## Mn2Pt5Zn(100) surface (Pbam), 13.6-Å-thick slab
hybrid DFT (HSE06) results
near-Fermi-level density of states (DOS, window half-width ≈ 0.2 eV): 0.351 states/eV per atom
spin polarization ratio near the Fermi energy: -18.64 %
highest spin moment of any atom: 4.485 Bohr magnetons

## Sc4Bi2O(100) surface (I4/mmm), 6.4-Å-thick slab
hybrid DFT (HSE06) results
near-Fermi-level density of states (DOS, window half-width ≈ 0.2 eV): 0.910 states/eV per atom

## ZrTiAs2Te2(100) surface (Imm2), 5.4-Å-thick slab
DFT (PBEsol) results
near-Fermi-level density of states (DOS, window half-width ≈ 0.2 eV): 0.622 states/eV per atom

## Ti3GeC (Cmcm), (110) surface, 9.1 Å film
vdW-DF2 results
near-Fermi-level density of states (DOS, window half-width ≈ 0.2 eV): 0.877 states/eV per atom

## TiPdSi(10-10) surface (P-62m), 9.2-Å-thick slab
hybrid DFT (HSE06) results
near-Fermi-level density of states (DOS, window half-width ≈ 0.2 eV): 0.441 states/eV per atom

## Sc2MnRh3 (Cmmm)
HSEsol results
near-Fermi-level density of states (DOS, window half-width ≈ 0.2 eV): 0.245 states/eV per atom
spin polarization ratio near the Fermi energy: -2.43 %
highest spin moment of any atom: 4.271 Bohr magnetons

## Ag6ZnGa5(010) surface (C2/m), 8.7-Å-thick slab
DFT (r2SCAN) results
near-Fermi-level density of states (DOS, window half-width ≈ 0.2 eV): 0.309 states/eV per atom

## Sc3Au2Cu(110) surface (P4/mmm), 4.7-Å-thick slab
r2SCAN+rVV10+SOC results
near-Fermi-level density of states (DOS, window half-width ≈ 0.2 eV): 0.714 states/eV per atom

## TiFe2In(110) surface (P4/mmm), 6.4-Å-thick slab
DFT (PBEsol) results
remark: doubtful
near-Fermi-level density of states (DOS, window half-width ≈ 0.2 eV): 1.329 states/eV per atom
spin polarization ratio near the Fermi energy: -49.46 %
highest spin moment of any atom: 1.895 Bohr magnetons

## Ca2PtPd (Fm-3m)
DFT (r2SCAN) results
near-Fermi-level density of states (DOS, window half-width ≈ 0.2 eV): 0.223 states/eV per atom
mean Fermi speed: 5.692 10⁵ m/s

## Mn3Rh2Pt(10-10) surface (P-3m1), 11.1-Å-thick slab
DFT (r2SCAN) results
near-Fermi-level density of states (DOS, window half-width ≈ 0.2 eV): 0.592 states/eV per atom
spin polarization ratio near the Fermi energy: 46.89 %
highest spin moment of any atom: 4.334 Bohr magnetons

## Ti5MoZn4(110) surface (P4/mmm), 4.5-Å-thick slab
DFT (r2SCAN) results
near-Fermi-level density of states (DOS, window half-width ≈ 0.2 eV): 1.253 states/eV per atom

## YScCu(100) surface (P4/nmm), 11.1-Å-thick slab
DFT (r2SCAN) results
near-Fermi-level density of states (DOS, window half-width ≈ 0.2 eV): 1.070 states/eV per atom

## MoPd5 (P-62m)
DFT (r2SCAN) results
near-Fermi-level density of states (DOS, window half-width ≈ 0.2 eV): 0.949 states/eV per atom

## ZrNbNiSi2 (C2/m), (001) surface, 8.2 Å film
DFT (PBEsol) results
near-Fermi-level density of states (DOS, window half-width ≈ 0.2 eV): 0.562 states/eV per atom

## ZrTi4(001) surface (I4/m), 8.3-Å-thick slab
hybrid DFT (HSE06) results
near-Fermi-level density of states (DOS, window half-width ≈ 0.2 eV): 1.206 states/eV per atom

## Nb4Mo, (110) thin film, parent-cubic {310} orientation, thickness of about 10 Å, with replacement of the outermost niobium by tungsten
HSEsol results
near-Fermi-level density of states (DOS, window half-width ≈ 0.2 eV): 0.788 states/eV per atom

## CoSeS (P3m1), nanosheet, 1 monolayer
rVV10 results
near-Fermi-level density of states (DOS, window half-width ≈ 0.2 eV): 0.649 states/eV per atom

## HfNb2Mo8 (C2/m), (110) surface, 9.3 Å film
DFT (PBEsol) results
near-Fermi-level density of states (DOS, window half-width ≈ 0.2 eV): 0.985 states/eV per atom

## Ag4CuZn5(110) surface (P4/mmm), 6.3-Å-thick slab
DFT (PBEsol) results
near-Fermi-level density of states (DOS, window half-width ≈ 0.2 eV): 0.355 states/eV per atom

## WRh3Al2 (P4/mmm)
vdW-DF-cx results
near-Fermi-level density of states (DOS, window half-width ≈ 0.2 eV): 0.327 states/eV per atom

## ZrSbSe(100) surface (Immm), 9.4-Å-thick slab
DFT (LDA) results
near-Fermi-level density of states (DOS, window half-width ≈ 0.2 eV): 0.199 states/eV per atom

## Cu3In2 (P-3m1), (0001) surface, 10.8 Å film
vdW-DF3-opt1 results
remark: doubtful
near-Fermi-level density of states (DOS, window half-width ≈ 0.2 eV): 0.454 states/eV per atom

## Ni (R-3m)
HISS results
remark: doubtful: the cells may be in different spin or electronic states, so their differences needn't come from the stated change
near-Fermi-level density of states (DOS, window half-width ≈ 0.2 eV): 0.208 states/eV per atom
spin polarization ratio near the Fermi energy: -3.14 %
highest spin moment of any atom: 1.020 Bohr magnetons
lab value: Ni (Fm-3m): ordered moment 0.62 μB (for Ni, neutron scattering)

## Hf2Ta3 (C2/m)
DFT (r2SCAN) results
near-Fermi-level density of states (DOS, window half-width ≈ 0.2 eV): 1.110 states/eV per atom

## MgTiCuIn(110) surface (P4mm), 8.5-Å-thick slab
r2SCAN+rVV10 results
near-Fermi-level density of states (DOS, window half-width ≈ 0.2 eV): 0.916 states/eV per atom

## Ca3Ga4Si2 (C2/m), (001) surface, 16.5 Å film
HISS results
near-Fermi-level density of states (DOS, window half-width ≈ 0.2 eV): 0.168 states/eV per atom

## Ti2CO (I4_1/amd)
hybrid DFT (HSE06) results
near-Fermi-level density of states (DOS, window half-width ≈ 0.2 eV): 0.288 states/eV per atom

## HfNi7As2 (I4/mmm), (100) surface, 7.4 Å film
DFT (r2SCAN) results
near-Fermi-level density of states (DOS, window half-width ≈ 0.2 eV): 0.738 states/eV per atom

## Zr2MnRh(110) surface (P4/mmm), 4.5-Å-thick slab
DFT (PBEsol) results
remark: doubtful: a missing or small moment may come from starting with too little spin, or none
near-Fermi-level density of states (DOS, window half-width ≈ 0.2 eV): 0.959 states/eV per atom

## Ca4RhAu3(10-10) surface (R-3m), 7.2-Å-thick slab
hybrid DFT (HSE06) results
remark: doubtful
near-Fermi-level density of states (DOS, window half-width ≈ 0.2 eV): 0.255 states/eV per atom

## HfTi2Al4 (I4/mmm), (101) surface, 12.4 Å film
r2SCAN+SOC results
near-Fermi-level density of states (DOS, window half-width ≈ 0.2 eV): 0.820 states/eV per atom